{"compound": "Al5CuMoW", "space_group": "P4/mmm, No. 123", "method": "WC", "electronic density of states near the Fermi level (within about 0.4 eV) [states/eV per atom]": 0.188}
{"compound": "Ni3Sn4", "space_group": "C2/m", "method": "LDA", "enthalpy of formation [eV/atom]": -0.31, "experimental value": "formation enthalpy -168 kJ/mol"}
{"compound": "ε-FeSi-type NiSi", "system": "Al_{Ni} defect, Al doping level: 12.5%", "method": "r²SCAN", "electronic density of states near the Fermi level (within about 0.4 eV) [states/eV per atom]": 0.399}
{"compound": "ordered Ge0.5Sn0.5O2", "space_group": "Cmmm, No. 65", "method": "HSE03", "calculated width of the largest electronic gap close to E_F [eV]": 2.725, "calculated highest occupied to lowest unoccupied eigenvalue gap [eV]": 2.725}
{"compound": "C3Ta2Zr(10-10) slab", "space_group": "P-3m1, No. 164", "system": "11.1 Å thick film", "method": "GGA-PBE", "mean NN distance [angstrom]": 2.124, "z_max − z_min of the slab's atomic positions [angstrom]": 9.867, "smallest interatomic separation [angstrom]": 1.997}
{"compound": "CoNiSi4", "space_group": "R-3m, No. 166", "system": "Pt_{Ni} defect, on 1 of 4 sublattice sites", "method": "optB88-vdW", "remark": "doubtful: it includes the strain energy of another functional's geometry", "substitutional energy [eV]": 0.16}
{"compound": "Au4In6Rb", "space_group": "P-6m2, No. 187", "system": "Au_{In}^{0} defect (11-fold site), 33-atom host supercell, chemical potentials taken from the elemental phases", "method": "PET-OMAD-S (machine-learned potential)", "energy of formation [eV]": 0.39}
{"compound": "Al2In2NSb3", "space_group": "Cmm2, No. 35", "method": "TPSS", "calculated E_gap [eV]": 0.00}
{"compound": "wurtzite MgO(11-20) slab", "space_group": "P63mc, No. 186", "system": "6.6 Å thick film", "method": "HSE06+D3(BJ)", "calculated min. direct gap [eV]": 4.559, "experimental value": "bulk MgO (rock salt, Fm-3m): band gap 7.83 eV"}
{"compound": "C2HfSi", "space_group": "P3m1, No. 156", "method": "MACE-MPA-0+D3(BJ) (machine-learned potential)", "mean atomic volume [Å^3/atom]": 13.0}
{"compound": "ordered Ba0.5Sr0.5Si2", "space_group": "P-3m1, No. 164", "system": "Bi_{Si} defect (site 1 of 2), on 1 of 16 sublattice sites", "method": "r²SCAN", "electronic density of states near the Fermi level (within about 0.4 eV) [states/eV per atom]": 0.231}
{"compound": "AlGaO3", "space_group": "R3c, No. 161", "system": "Pb_{Al} defect, on 1 of 8 sublattice sites", "method": "GGA-PBEsol", "substitutional energy [eV]": 8.09}